Computed values

Experiment gives InSb (F-43m) a formation enthalpy of -7.44 kcal/mol (298 K).
Q: What does r²SCAN+D3 give for InSb (indium antimonide)?
A: The heat of formation is -0.2 eV per atom.

Task: estimate the BLYP result for TlInP2Se6 in P-1 (remark: it relaxed far from the starting structure).
Answer: unit-cell parameter a 6.812 Å, b-axis length 9.108 Å, lattice constant c 13.555 Å, unit cell angle ∠(b, c) 109.44 °, β angle 99.25 ° and lattice angle γ 97.93 °

As measured, ZnSb2O6 (P42/mnm) has a volume of 11.19 Å³/atom (diffraction).
Q: What does optB88-vdW give for ZnSb2O6 in P42/mnm?
A: The mean atomic volume is 12 Å³/atom.

Experimentally, B4C (R-3m) has a formation enthalpy of -71 kJ/mol (298 K).
Task: estimate the r2SCAN meta-GGA result for B₄C (boron carbide) in Cm.
Answer: heat of formation -0.1 eV per atom

Experimentally, SmRh2 (Fd-3m) has a saturation moment per atom of 0.11 μB (polycrystal, 2 K, vibrating sample magnetometry at 5 T).
Task: estimate the AM05 result for cubic Laves phase SmRh₂ (remark: 4f moments left out).
Answer: magnetic moment 0.0 μ_B/atom

Task: estimate the revPBE result for orthorhombic lanthanum gallate in Pnma.
Answer: heat of formation -2.5 eV per atom

In experiments on YFe2 (Fd-3m), the ordered moment is 1.77 μB (cubic, for Fe, from net magnetization and neutron Y moment).
Task: estimate the DFT (PBEsol) result for C15 YFe2 in Fd-3m.
Answer: spin moment of iron 1.69 μ_B

In experiments on RuSb2 (Pnnm), the volume is 21.05 Å³/atom (diffraction).
Task: estimate the r2SCAN meta-GGA result for marcasite-type ruthenium diantimonide.
Answer: mean atomic volume 22 Å³/atom

In the lab, TlPbI3 (Cmcm) shows a = 4.622, b = 14.871, c = 11.814 Å (295 K, powder X-ray diffraction, on the paper's own axes).
Q: What does vdW-DF3-opt2 give for TlPbI₃ (thallium lead iodide) in Cmcm?
A: The unit-cell parameter a is 4.615 Å, the b-axis length is 14.885 Å and the lattice constant c is 11.831 Å.

Task: estimate the RPBE result for La3Te4 in I-43d.
Answer: computed electronic band gap 0.0 eV

Measurements on CeCu2Si2 (I4/mmm) find a volume of 16.59 Å³/atom (198 K, diffraction).
Q: What does vdW-DF-cx give for CeCu₂Si₂ in I4/mmm?
A: The mean atomic volume is 16 Å³/atom.

In experiments on BaMgF4 (Cmc21), the optical gap is 9.5 eV (absorption onset from transmission and excitation spectra).
Q: What does HSE06 hybrid DFT give for BaMgF4 in Cmc21?
A: The computed electronic band gap is 9.2 eV.

Q: What does r²SCAN0 give for TlBiTe₂ (thallium bismuth telluride) in R-3m (on the r2SCAN+rVV10 structure)?
A: The computed electronic band gap is 1.3 eV.

Measurements on KPb2Cl5 (P21/c) find a band gap of 4.79 eV (monoclinic).
Q: What does HSE06 hybrid DFT give for KPb₂Cl₅ (potassium lead chloride) in P2₁/c (on the r2SCAN+rVV10 structure) (remark: it relaxed far from the starting structure)?
A: The computed Eg (direct) is 4.73 eV.

Task: estimate the optB86b-vdW result for eulytine (bismuth orthosilicate).
Answer: elastic tensor component C33 146 GPa, elastic tensor component C44 50.0 GPa and elastic tensor component C66 50.0 GPa

In the lab, SbAs (R3m) shows a = 4.066, c = 10.889 Å (single crystal, 295 K, single-crystal X-ray diffraction).
Task: estimate the HSE06 hybrid DFT result for SbAs in R3m.
Answer: unit-cell parameter a 4.041 Å and lattice constant c 11.103 Å